DFT results

crystal, symmetry, system, functional, calculated band-gap energy [eV], observed
monoclinic InGaTeS, Pm, "Pm-type order, 100% pairs of dissimilar atoms", rev-vdW-DF2, 0.27, -
triclinic Hg3GeO4, P1, biaxially strained by -0.75% in the (100) plane, r2SCAN+rVV10, 2.01, -
hexagonal Mo4AuGeC2, P-6m2, -, HISS, 0.00, -
orthorhombic Cs3LiPd2H4, Amm2, -, HSE06 hybrid DFT, 0.81, -
tetragonal CuC4N6, P4_2/mnm, -, DD-RSH-CAM, 7.25, -
TlNbOBr4, C2, "+1.6% biaxial strain in the (010) plane, other dimensions held", DFT-LDA, 1.04, -
trigonal WSSe, P-3m1, -, LDA (VWN), 0.77, "WSSe (P3m1): optical gap 1.89 eV (film, 1 layer, 4 K, reflectance contrast and photoluminescence)"
monoclinic ZrTi3O8, Pm, -, SG4, 2.61, -
Cs2MgSnS4, I-42m, -, HSE06 hybrid DFT, 3.57, -
Sc5Ga3N8, P2/m, -, DSH, 2.35, -
monoclinic Sr2SnH8, C2/m, biaxially strained by +1% in the (001) plane, HSE06 hybrid DFT, 3.12, -
Lu2Co3NiSi4, C222, -, r2SCAN+rVV10, 0.00, -